First-principles data

With r²SCAN+D3(BJ)-ATM, we obtain for ordered CdS0.4Se0.2Te0.4 (R3m) a computed bandgap energy of 0.4 eV.

With HSE06, we obtain for WRh3 (P6_3/mmc) a computed bandgap energy of 0.0 eV.

With LDA, we obtain for ZrCrN (P4/nmm) a computed bandgap energy of 0.0 eV.

With MS2, we obtain for LaBN2 (R-3m) an electron effective mass m* of 0.49 m_0.

With rVV10, we obtain for WNbS2Se2 (P-6m2) (remark: without LO-TO splitting) a highest optical phonon frequency at Γ of 391 cm-1.

Calculations on ordered Ga1.5Al0.5NSb (Cm) with SCAN+rVV10 (remark: doubtful) yield a N(E) within ~0.2 eV of EF of 0.166 states/eV per atom.

With PBEsol, we obtain for Al2Te4Se (I4/m) an E_f of -0.3 eV atom⁻¹.

Calculations on Ti4ZrCu (P4/mmm) with rev-vdW-DF2 yield a computed bandgap energy of 0.0 eV.

With OFR2, we obtain for ordered Sc0.5Al0.5N (P3m1) ([11-20] axis strained by -2.25%, remaining dimensions unchanged) a strain-induced change in total energy of 5.198 meV atom⁻¹ and a uniaxial stress (tension positive) of -6.459 GPa.

With PBEsol, we obtain for ordered NaTlSe2.5S0.5 (Cm) an average volume per atom of 26 A^3/atom.

With mBEEF, we obtain for C2Br4S2 (P2_1/c) (remark: doubtful) a mh* (harmonic average over directions) of 2.811 m_0.

Calculations on In4Al3As2Sb5 (R3m) (uniaxial [0001] strain of +2%) with MACE-MPA-0 (machine-learned potential) yield a lowest optical-branch frequency at the BZ center (negative for an imaginary mode) of 21.70 cm-1.

Calculations on AlBAs2 (P-4m2) (uniaxial [001] strain of -0.8%) with r2SCAN yield a lattice constant a of 3.668 angstrom, a length of lattice vector c of 5.374 angstrom, a volumetric mass density of 4.310 g/cc, a ⟨dNN⟩ of 2.221 angstrom, a minimum first-shell distance around B of 2.162 angstrom and a maximum first-shell B–neighbour separation r_max of 2.162 angstrom.

Calculations on CuSnS3 (R-3) ([0001] axis strained by -2.25%, remaining dimensions unchanged) with r²SCAN+D3(BJ) yield a lowest optical-branch frequency at the BZ center (negative for an imaginary mode) of 66.28 cm-1.

With MACE-MPA-0 (machine-learned potential), we obtain for TiFeIrZn (F-43m) a bulk modulus of 184 GPa.

Calculations on zinc-blende GaAs (F-43m) (+4.5% shear strain between [001] and [110]) with AM05 (remark: without LO-TO splitting) yield a highest optical phonon frequency at Γ of 271 cm-1. Measurements on unstrained GaAs (F-43m) find a highest zone-centre phonon of 269.1 cm⁻¹ (polycrystal, 295 K, micro-Raman).

With PBEsol, we obtain for CoPdNi4 (Cmmm) a magnetic moment of 0.8 μB per atom.

Calculations on ordered HgSe0.75Te0.25 (Cm) with PET-MAD-S 1.6 (machine-learned potential) yield an E_f of -0.2 eV atom⁻¹.

With PET-MAD-S 1.6+D3(BJ) (machine-learned potential), we obtain for ZrO2 (P42/nmc) (+1% uniaxial strain along [001]) an average volume per atom of 11 A^3/atom. As measured, unstrained ZrO2 (P42/nmc) has a volume of 11.16 Å³/atom (diffraction).

Calculations on rock-salt zinc telluride (Fm-3m) with PBEsol yield a N(E) within ~0.2 eV of EF of 0.503 states/eV per atom and an average electron speed at the Fermi level of 6.767 10⁵ m/s.

Calculations on Ba3MoO6 (C2/m) with r2SCAN yield a mh* (harmonic average over directions) of 1.857 m_0.

Calculations on MoTeS4 (P2/m) ((100)-plane biaxial strain: +3%, cell clamped out of plane) with optB88-vdW yield a magnetic moment of 0.3 μB per atom.

With PBEsol, we obtain for ordered TlAuSe1.5S0.5 (Amm2) (uniaxial [010] strain of -1.2%) (remark: without LO-TO splitting) a highest optical phonon frequency at Γ of 300 cm-1.

With r2SCAN, we obtain for potassium tellurite (Cc) (remark: without LO-TO splitting) a highest optical phonon frequency at Γ of 732 cm-1.